{"compound": "TiSiC2", "space_group": "No. 115", "system": "under biaxial strain of +1% in the (110) plane", "method": "PBEsol", "harmonic average of the effective mass of holes over crystal directions [m0]": 1.157, "Hill shear modulus [GPa]": 55.12, "polycrystalline Young's modulus (Hill) [GPa]": 150.4, "E_strained − E_unstrained [meV per atom]": 1.157, "average in-plane stress (σ_xx + σ_yy)/2 (tensile > 0) [GPa]": 1.651}
{"compound": "zinc blende ZnSe", "space_group": "No. 216", "method": "PBE", "harmonic average of the effective mass of holes over crystal directions [m0]": 0.221, "lab value": "hole mass = 0.6 m_e (zincblende)"}
{"compound": "Tl2SiF6", "space_group": "No. 225", "system": "constrained to the K2SiF6 lattice", "method": "PBE", "harmonic average of the effective mass of holes over crystal directions [m0]": 1.064}
{"compound": "cubic perovskite CsCdF3", "space_group": "No. 221", "system": "under biaxial strain of +1% in the (001) plane", "method": "r2SCAN", "remark": "doubtful", "harmonic average of the effective mass of holes over crystal directions [m0]": 1.012}
{"compound": "A-type Y2O3", "space_group": "No. 164", "method": "PBE", "remark": "doubtful", "harmonic average of the effective mass of holes over crystal directions [m0]": 0.907}
{"compound": "Cu2O", "space_group": "Pn-3m", "method": "PBEsol", "harmonic average of the effective mass of holes over crystal directions [m0]": 0.346, "Hill shear modulus [GPa]": 5.70, "polycrystalline Young's modulus (Hill) [GPa]": 16.85, "elastic tensor component C11 [GPa]": 140.0, "elastic tensor component C12 [GPa]": 125.1, "lab value": "hole mass = 0.58 m_e (cyclotron resonance), shear modulus = 10.35 GPa (Cu2O type, Hill average from single-crystal elastic constants, ultrasonic pulse), Young's modulus = 30.12 GPa (cuprite, 293 K), C11 = 116.5 GPa (pulse-echo), C12 = 100.3 GPa (pulse-echo)"}
{"compound": "AgNCO", "space_group": "No. 160", "method": "PBE", "harmonic average of the effective mass of holes over crystal directions [m0]": 1.380}
{"compound": "BeAl2C2", "space_group": "P-3m1", "method": "WC", "harmonic average of the effective mass of holes over crystal directions [m0]": 0.519}
{"compound": "Sc2AlN3", "space_group": "No. 156", "method": "AM05", "remark": "doubtful", "harmonic average of the effective mass of holes over crystal directions [m0]": 2.641}
{"compound": "geikielite (MgTiO3)", "space_group": "R-3", "method": "r2SCAN", "remark": "doubtful", "harmonic average of the effective mass of holes over crystal directions [m0]": 2.478}
{"compound": "Sr3Ga3SiGe2H3", "space_group": "R3", "method": "PBEsol", "remark": "doubtful", "harmonic average of the effective mass of holes over crystal directions [m0]": 0.305}
{"compound": "zinc blende BP", "space_group": "No. 216", "method": "PBEsol", "harmonic average of the effective mass of holes over crystal directions [m0]": 0.279}
{"compound": "Ca3NSb", "space_group": "No. 221", "system": "under biaxial strain of -2% in the (111) plane", "method": "r2SCAN", "harmonic average of the effective mass of holes over crystal directions [m0]": 0.201, "E_strained − E_unstrained [meV per atom]": 8.676, "average in-plane stress (σ_xx + σ_yy)/2 (tensile > 0) [GPa]": -3.165}
{"compound": "In2ScN3", "space_group": "No. 164", "method": "r2SCAN", "harmonic average of the effective mass of holes over crystal directions [m0]": 0.429}
{"compound": "K2PtBr4", "space_group": "No. 123", "method": "PBEsol", "remark": "doubtful", "harmonic average of the effective mass of holes over crystal directions [m0]": 3.350}
{"compound": "InAlN2", "space_group": "No. 26", "system": "constrained to the GaAlN2 lattice", "method": "PBE", "harmonic average of the effective mass of holes over crystal directions [m0]": 0.789}
{"compound": "rock salt MgO", "method": "PBE", "harmonic average of the effective mass of holes over crystal directions [m0]": 0.850}
{"compound": "Ge2STe", "space_group": "No. 160", "method": "mBJ", "remark": "doubtful", "harmonic average of the effective mass of holes over crystal directions [m0]": 0.131}
{"compound": "Li2PdO2", "space_group": "Immm", "method": "PBE", "remark": "doubtful", "harmonic average of the effective mass of holes over crystal directions [m0]": 2.372}
{"compound": "c-BN", "system": "under biaxial strain of +1% in the (001) plane", "method": "RPBE", "harmonic average of the effective mass of holes over crystal directions [m0]": 0.523, "E_strained − E_unstrained [meV per atom]": 3.261, "average in-plane stress (σ_xx + σ_yy)/2 (tensile > 0) [GPa]": 8.583}
{"compound": "KNa2CuO2", "space_group": "No. 107", "method": "LDA", "remark": "doubtful", "harmonic average of the effective mass of holes over crystal directions [m0]": 2.656}
{"compound": "K2Sb2Al2O7", "space_group": "No. 164", "method": "rev-vdW-DF2", "remark": "doubtful", "harmonic average of the effective mass of holes over crystal directions [m0]": 1.859}
{"compound": "Mg3ZnO4", "space_group": "No. 221", "method": "PBEsol", "remark": "doubtful", "harmonic average of the effective mass of holes over crystal directions [m0]": 0.939}
{"compound": "rock salt CaSe", "system": "under 1.5 GPa pressure", "method": "PBEsol", "harmonic average of the effective mass of holes over crystal directions [m0]": 0.371, "Hill shear modulus [GPa]": 37.16, "polycrystalline Young's modulus (Hill) [GPa]": 92.01, "elastic tensor component C11 [GPa]": 135.1, "elastic tensor component C12 [GPa]": 20.27}
{"compound": "ZB InP", "system": "-1.5% axial strain in the [001] direction", "method": "revPBE", "harmonic average of the effective mass of holes over crystal directions [m0]": 0.082, "E_strained − E_unstrained [meV per atom]": 1.016, "σ_uniaxial (tensile > 0) [GPa]": -0.783, "lab value": "unstrained InP (F-43m): hole mass = 0.6 m_e (300 K)"}
{"compound": "matlockite-type SrFCl", "space_group": "No. 129", "method": "PBEsol", "harmonic average of the effective mass of holes over crystal directions [m0]": 1.430}
{"compound": "wurtzite AlN", "space_group": "No. 186", "system": "under biaxial strain of +4.5% in the (0001) plane", "method": "PBEsol", "harmonic average of the effective mass of holes over crystal directions [m0]": 0.607, "Hill shear modulus [GPa]": 106.7, "polycrystalline Young's modulus (Hill) [GPa]": 259.3, "elastic tensor component C11 [GPa]": 304.8, "elastic tensor component C12 [GPa]": 79.24, "lab value": "unstrained AlN (P63mc): shear modulus = 130.8 GPa, C12 = 149 GPa; unstrained AlN (hexagonal, P63mc): Young's modulus = 350 GPa (ceramic, approximate); unstrained AlN (wurtzite, P63mc): C11 = 411 GPa (single crystal, Brillouin scattering)"}
{"compound": "wurtzite BeS", "space_group": "P63mc", "method": "r2SCAN", "harmonic average of the effective mass of holes over crystal directions [m0]": 0.586}
{"compound": "cubic SrF2", "system": "under 20 GPa pressure", "method": "PBE", "remark": "doubtful", "harmonic average of the effective mass of holes over crystal directions [m0]": 2.941}
{"compound": "zinc blende SnC", "method": "vdW-DF-cx", "harmonic average of the effective mass of holes over crystal directions [m0]": 0.162}
{"compound": "cubic CdF2", "method": "PBEsol", "harmonic average of the effective mass of holes over crystal directions [m0]": 2.740, "Hill shear modulus [GPa]": 31.68, "polycrystalline Young's modulus (Hill) [GPa]": 86.68, "elastic tensor component C11 [GPa]": 181.8, "elastic tensor component C12 [GPa]": 73.52, "elastic tensor component C44 [GPa]": 21.78, "lab value": "shear modulus = 33 GPa, C11 = 184 GPa (cubic), C12 = 66.74 GPa, C44 = 22 GPa (fluorite, single crystal, 295 K)"}
{"compound": "antifluorite Li2Se", "space_group": "No. 225", "system": "under biaxial strain of +0.5% in the (001) plane", "method": "LDA", "harmonic average of the effective mass of holes over crystal directions [m0]": 0.543, "E_strained − E_unstrained [meV per atom]": 0.148, "average in-plane stress (σ_xx + σ_yy)/2 (tensile > 0) [GPa]": 0.406}